Crystal; Space group; System; Method; Remark; Result; measured
calcium nickel oxide Ca₂NiO₄; Fd3̄m; -; N12; -; E_f -1.62 eV per atom; -
Nb₂CSSe; P3m1; isolated sheet, 1 layer; rVV10; -; cleavage energy E_cl 0.53 J m⁻²; -
intermetallic NpIrSn; P6̄2m; (101̄0)-oriented surface, 19.0 Å film; LDA; -; "near-Fermi-level density of states (DOS, window half-width ≈ 0.2 eV) 2.708 states/eV per atom; spin polarisation near the Fermi level 83.85 %; largest atomic spin magnetic moment 3.406 μB"; -
scandium zirconium phosphide ScZrP₂; R3̄m; Hf substitutional on Zr (Hf_Zr), 1 in 7; r2SCAN; -; "lattice parameter along the a axis 3.736 Å; c lattice constant 18.40 Å; ⟨d⟩ from the doped site to its 6 NNs 2.630 Å; change in cell volume per atom -0.251 %"; -
yttrium platinum selenide Y₇Pt₂Se₂; Imm2; -; optB88-vdW; doubtful: it includes the strain energy of another functional's geometry; E_f -1.23 eV per atom; -
intermetallic IrRhCoAl₃; P4mm; -; PET-OMat-S (machine-learned potential); -; "shear modulus (VRH average) 108.1 GPa; VRH Young's modulus 273.7 GPa; single-crystal elastic constant C11 317.5 GPa; single-crystal elastic constant C12 135.8 GPa; single-crystal elastic constant C13 133.1 GPa; single-crystal elastic constant C33 320.4 GPa"; -
Cs3CdCl5; I4/mcm; In substituting for Cd, 1 in 4; r²SCAN+D3(BJ)-ATM; -; "total spin moment m_s of the cell 1 μB; largest atomic spin magnetic moment 0.307 μB"; -
intermetallic V₂Pt₃Zn; P4/mmm; (110)-oriented surface, 7.7 Å film; BLYP; -; near-Fermi-level density of states (DOS, window half-width ≈ 0.2 eV) 1.040 states/eV per atom; -
bismuth telluride Bi₂Te₃; -; As substitutional on Te (As_Te) (site 2 of 3) in a sheet, 1 in 18; PBEsol; -; WF 5.18 eV; -
Ba3MgO; Pm-3m; Li substituting for Mg, 1 in 8; PBEsol; -; near-Fermi-level density of states (DOS, window half-width ≈ 0.4 eV) 0.947 states/eV per atom; -
intermetallic Zr₂Co₂Au; P4/mbm; (100)-oriented surface, 10.4 Å film; PBEsol; -; WF 3.71 eV; -
intermetallic Y₃Co₂; P3̄m1; -; PBEsol; -; volume 21.0 A^3/atom; Y3Co2 (Pnnm): volume 22.86 Å³/atom (diffraction)
Cd₂Zn₃S₄Se; Imm2; (100)-oriented surface, 5.9 Å film; HSE06; -; theoretical direct gap E_g,dir 2.780 eV; -
lead zinc tin sulfide Pb₃Zn₂Sn₃S₈; Cm; -; r2SCAN; doubtful: it includes the strain energy of another functional's geometry; E_f -0.58 eV per atom; -
intermetallic Nb₂W₅; R3̄m; (101̄1)-oriented surface, 7.6 Å film; r2SCAN; -; near-Fermi-level density of states (DOS, window half-width ≈ 0.2 eV) 0.813 states/eV per atom; -
intermetallic Zr₄FeGa; P4/mcc; (110)-oriented surface, 13.7 Å film; r2SCAN; -; E_surf 1.56 J m⁻²; -
Ni2Sn2Sb; P21/m; -; LDA; -; near-Fermi-level density of states (DOS, window half-width ≈ 0.2 eV) 0.425 states/eV per atom; -
intermetallic RuAl₁₂; Im3̄; neutral C at an interstitial site (Cᵢ), 26-atom cell, Al-rich; PET-OMAD-S (machine-learned potential); -; E_form 1.24 eV; -
NbW3C4; Fmm2; -; PBEsol; -; "near-Fermi-level density of states (DOS, window half-width ≈ 0.4 eV) 0.377 states/eV per atom; shear modulus (VRH average) 244.2 GPa; VRH Young's modulus 601.5 GPa; highest Gamma-point phonon wavenumber of the calculated cell 669.1 1/cm; energy relative to the composition-weighted average of WC and NbC in their P6̄m2 forms 3.604 meV/atom; ν_H 0.232"; -
BaSbSe2F; P21/c; sheet, 2 layers; HSE06+D3; -; theoretical E_gap 2.04 eV; -
intermetallic Mg₂PtPd₃; Cmmm; (010)-oriented surface, 18.2 Å film; PBEsol; -; WF 4.49 eV; -
samarium scandium germanide SmScGe; I4/mmm; -; PBEsol; -; volume 24.0 A^3/atom; -
InAsS; P21/m; Si substituting for In, 1 in 8; HSE06; doubtful: it includes the strain energy of another functional's geometry; substitutional energy 1.51 eV; -
InSbF₆; C2/m; Ti substitutional on In (Ti_In), 1 in 4; r2SCAN; -; "total spin moment m_s of the cell 1 μB; largest atomic spin magnetic moment 0.759 μB"; -